Calculated properties

crystal; space group; case; functional; remark; result; measured
BaZnP2O7; P-1; -; HSE06; -; computed electronic band gap 6.6 eV; -
tetragonal Y-Rh-Ga compound YRh4Ga3; P4/mmm; -; r2SCAN; -; E_f -0.8 eV per atom; -
L10 MnPd; P4/mmm; -; r2SCAN; -; "Wulff shape elongation 1.052; flatness of the equilibrium crystal habit 1; weighted surface energy of the Wulff shape 1.66 J m-2; formation energy of a 5 nm nanoparticle -0.347 eV per atom; Wulff shape sphericity Ψ 0.93"; -
orthorhombic titanium tantalum carbide TiTa2C3; Immm; -; r2SCAN; -; cell volume per atom 11 A^3/atom; -
LiAlO2; I-42d; -; HSE06; -; net spin moment 0.0 μB per atom; -
triclinic lanthanum bismuth scandium oxide La17BiSc6O36; P1; -; HSE06; -; "ρ 5.77 g cm⁻³; formation energy ΔEcp relative to the most competing phases 40 meV atom⁻¹"; -
hexagonal U-Al compound U2Al(20-21); P6/mmm; -; r2SCAN; -; work function Φ 3.4 eV; -
Mg3Ga2S6; R3; -; r2SCAN; -; "ρ 2.65 g cm⁻³; formation energy ΔEcp relative to the most competing phases 53 meV atom⁻¹; cohesive energy Ec 3.83 eV per atom"; -
Mn8Co; I4/mmm; -; r2SCAN; -; "ρ 6.52 g cm⁻³; formation energy ΔEcp relative to the most competing phases 35 meV atom⁻¹; cohesive energy Ec 3.43 eV per atom; density of states at the Fermi energy 0.72 per eV per atom"; -
orthorhombic lanthanum nickel phosphide La3Ni4P4(013); Immm; without spin polarization; r2SCAN; -; surface energy γ 1.1 J m-2; -
stannite CZGS; I-42m; elements: metals; r²SCANh; -; minimum site-exchange energy of two unlike atoms 0.22 eV; -
Ca2FeN2; C2/m; -; r2SCAN; -; "Js 0.00 T; E(lowest non-FM order) − E(FM) -344 meV per magnetic atom"; -
orthorhombic ordered Ga0.2Al0.8Sb; Imm2; -; HSE06 with spin-orbit coupling where it matters, at 300 K; -; HSE06 density-of-states hole mass mdh 0.53 m_e; -
tetragonal Ag23Au(PO4)8; I-4; -; r²SCANh; -; E_f -1.2 eV per atom; -
trigonal barium zinc phosphide BaZn2P2(01-11); P-3m1; -; r2SCAN; -; IP 3.5 eV; BaZn2P2 (I4/mmm): ionisation energy 4.9 eV (powder, photoelectron yield spectroscopy)
tetragonal Zr-Ru-Ga compound Zr3Ru4Ga; P4/mmm; -; PBEsol; -; compression modulus 205 GPa; -
orthorhombic Tb-Co-In compound Tb2Co2In(061); Cmmm; -; r2SCAN; -; work function Φ 3.5 eV; -
rhombohedral nickel zirconium oxide NiZrO3; R-3; -; r²SCAN+U; -; computed electronic band gap 4.0 eV; -
tetragonal Y-Ru compound Y2Ru(110); I4/mcm; -; r2SCAN; -; work function Φ 2.8 eV; -
MgTi(PO4)2; Pmc21; -; r²SCAN+U; -; "ρ 3.15 g cm⁻³; formation energy ΔEcp relative to the most competing phases 42 meV atom⁻¹"; -
Rb2PtC2; P-3m1; -; HSE06; -; "computed minimum direct band gap 1.81 eV; computed fundamental gap including spin–orbit effects 1.51 eV"; -
orthorhombic potassium silver phosphide K2AgP; Cmcm; -; HSE06; -; computed minimum direct band gap 1.95 eV; -
MnHf14ZrO32; P1; -; r2SCAN; -; "shear modulus μ 100 GPa; Young's modulus (Y) 261 GPa"; -
MoNi3; Pmmn; (001) surface, no spin; r²SCAN+rVV10; -; surface energy γ 2.8 J m-2; -
monoclinic thallium actinium oxide TlAcO3; P21/m; -; r2SCAN; -; "ρ 8.15 g cm⁻³; formation energy ΔEcp relative to the most competing phases 31 meV atom⁻¹; cohesive energy Ec 5.00 eV per atom"; -
hexagonal lanthanum palladium antimonide La2PdSb2; P63mc; -; r²SCAN+rVV10; -; net spin moment 0.0 μB per atom; -
rhombohedral Pr-Co-Al compound Pr2Co15Al2(10-11); R-3m; -; r2SCAN; -; work function Φ 3.5 eV; -
monoclinic C2Te2F6; P21/c; -; HSE06; -; "computed minimum direct band gap 3.45 eV; computed fundamental gap including spin–orbit effects 3.41 eV"; -
orthorhombic tantalum gallium carbide Ta3GaC(010); Cmcm; -; r2SCAN; on (010), with the saddle 0.57 eV below the gas; dissociative adsorption barrier of gas-phase H2O (r2SCAN) 0.00 eV; -
D022 vanadium trialuminide; -; -; r2SCAN; -; cell volume per atom 14 A^3/atom; -
Gd2TiO5; Pnma; interstitial C; r2SCAN; -; change in the cell's net magnetic moment due to a single carbon interstitial 0.00 μ_B; -
tetragonal magnesium germanium phosphide; I-42d; -; DD-r²SCANH with spin-orbit coupling; -; offset of the lowest direct gap above the band gap computed with DD-r²SCANH 0.00 eV; -